How well do first-principles methods describe Nb3Te4 (P63/m)?

Lattice constant c: calculated: GGA-PBEsol 3.606 Å; r²SCAN 3.665 Å; GGA-PBE 3.636 Å | measured: 3.647 Å (X-ray powder diffraction)
Lattice constant a: calculated: GGA-PBEsol 10.66 Å; r²SCAN 10.8 Å; GGA-PBE 10.79 Å | measured: 10.671 Å
Superconducting temperature: calculated: r2SCAN, by McMillan's formula 4.3 K; r²SCAN 3.9 K; r2SCAN, by Allen and Dynes formula 4.5 K | measured: 1.8 K (Nb3Te4 type)
Band gap: calculated: PW91 0.00 eV; optB88-vdW 0.00 eV; r²SCAN 0.00 eV; r2SCAN+SOC 0.00 eV; HSE 0.00 eV; GGA-PBE 0.00 eV; vdW-DF-cx 0.00 eV; DFT-LDA 0.00 eV; vdW-DF 0.00 eV; vdW-DF3-opt2 0.00 eV; OFR2 0.00 eV; GGA-PBEsol 0.00 eV; rSCAN 0.00 eV; PBEsol+DMFT 0.00 eV | measured: 0 eV (Nb3Te4 type, a metal, no gap)
Volume: calculated: HSE 25.82 Å³/atom; DFT-LDA 24.75 Å³/atom; PET-OMAD-S (machine-learned potential) 25.32 Å³/atom; GGA-PBE 26.44 Å³/atom; GGA-PBEsol 25.26 Å³/atom; SevenNet-l3i5 (machine-learned potential) 26.49 Å³/atom; MACE-MPA-0 (machine-learned potential) 26.39 Å³/atom; vdW-DF-cx 25.39 Å³/atom; SevenNet-0 (machine-learned potential) 26.46 Å³/atom; vdW-DF3-opt2 25.88 Å³/atom; PET-MAD-S 1.6 (machine-learned potential) 26.51 Å³/atom; r2SCAN+SOC 26.48 Å³/atom; r²SCAN 26.47 Å³/atom; r2SCAN+rVV10 26.01 Å³/atom | measured: 25.69 Å³/atom (diffraction)
Bulk modulus: calculated: r2SCAN+rVV10 66 GPa; PET-MAD-S 1.6 (machine-learned potential) 53.84 GPa; GGA-PBEsol 68.96 GPa; r²SCAN 62 GPa; DFT-LDA 73 GPa | measured: 70 GPa (synchrotron powder X-ray diffraction in a diamond anvil cell)